[GGA-PBEsol] GaB2N2P (space group I-4m2): transverse acoustic velocity v_T in polycrystalline form = 6.144 km s⁻¹, θ_D from the mean sound velocity = 951.5 K
[HSE] TaMoCN (space group R3m): volume per atom = 10.6 Å³ per atom
[GGA-PBEsol] rhombohedral Ti2Ge5C7 (space group R3m), biaxial ε_∥ = -1.2%, (0001) plane: energy difference ΔE with respect to the unstrained lattice = 4.646 meV per atom, average in-plane normal stress (+ tensile, − compressive) = -5.182 GPa
[PET-MAD-S 1.6 (machine-learned potential)] CdTaN2 (space group I41/amd): minimum optical phonon frequency ω_min at the Γ point (imaginary modes negative) = 31.50 cm⁻¹
[HISS] tetragonal HfCu (space group P4/nmm), in the HfPd lattice: minimum optical phonon frequency ω_min at the Γ point (imaginary modes negative) = 116.6 cm⁻¹
[r²SCAN+D3(BJ)-ATM+SOC] monoclinic diantimony triselenide (Sb2Se3) (space group C2/m): volume per atom = 27.3 Å³ per atom [experiment: Sb2Se3 (Pnma): volume = 26.92 Å³/atom (diffraction)]
[PET-OMat-S (machine-learned potential)] trigonal Ge3C (space group P-3m1): bulk modulus K = 69 GPa
[r²SCAN] tetragonal Rb2PdF5 (space group P4/mmm): formation energy from the elements = -2.35 eV/atom
[HSE] tetragonal MgLaPd2 (space group P4/mmm) (remark: doubtful: it includes the strain energy of another functional's geometry): formation energy from the elements = -0.82 eV/atom
[GGA-PBEsol] Hf2N (space group Pnnm): volume per atom = 15.0 Å³ per atom
[SevenNet-0 (machine-learned potential)] cubic TaRu3B (space group Pm-3m): longitudinal sound velocity v_l (polycrystalline) = 5.380 km s⁻¹, transverse acoustic velocity v_T in polycrystalline form = 2.393 km s⁻¹, θ_D from the mean sound velocity = 337.3 K
[r²SCAN+D3(BJ)-ATM] rhombohedral Sc2ZnTiO6 (space group R-3) (remark: without LO-TO splitting): highest optical phonon frequency at Γ = 719 cm⁻¹
[r²SCAN] orthorhombic Ag2CdSiS4 (space group Pmn21), applied [010]–[100] shear of +1.2%: calculated VBM–CBM gap = 1.52 eV [experiment: unstrained Ag2CdSiS4 (Pmn21): band gap = 2.56 eV (powder, diffuse reflectance)]
[WC] YCuAs (space group P-6m2): near-Fermi-level density of states (DOS, window half-width ≈ 0.2 eV) = 0.489 states/eV per atom, mean carrier speed at the Fermi energy = 4.547 10⁵ m/s
[HSE12s] trigonal In7Sn2 (space group P-31m) (remark: without LO-TO splitting): highest optical phonon frequency at Γ = 105 cm⁻¹
[HSE] tetragonal scheelite bismuth vanadium tetraoxide: volume per atom = 12.7 Å³ per atom [experiment: BiVO4 (Pbcn): volume = 13.44 Å³/atom (diffraction)]
[GGA-PBEsol] HfTi2V6Mn3 (space group Immm): volume per atom = 13.3 Å³ per atom
[PET-OMat-S (machine-learned potential)] trigonal Cd3Mn3S2Se4 (space group P-3m1) (remark: not the ground state): bulk modulus K = 61 GPa
[GGA-PBEsol] CuAlTe2 (space group I-42d): volume per atom = 26.9 Å³ per atom
[GGA-PBEsol] trigonal CsKAsH (space group P3m1), in the CsKPH lattice (remark: without LO-TO splitting): highest optical phonon frequency at Γ = 1869 cm⁻¹
[BEEF-vdW] hexagonal MoNi5 (space group P-62m): formation energy from the elements = -0.03 eV/atom
[r²SCAN] Ti2SSe3 (space group P-1) (remark: doubtful: it includes the strain energy of another functional's geometry): formation energy from the elements = -1.35 eV/atom
[HSE] tetragonal Y2AgO2 (space group I4/mmm): bulk modulus K = 79 GPa
[GGA-PBEsol] monoclinic Mg6Ga3Si2Ge (space group C2), biaxial ε_∥ = -2.4%, (001) plane: near-Fermi-level density of states (DOS, window half-width ≈ 0.4 eV) = 0.221 states/eV per atom, energy difference ΔE with respect to the unstrained lattice = 9.748 meV per atom, average in-plane normal stress (+ tensile, − compressive) = -3.409 GPa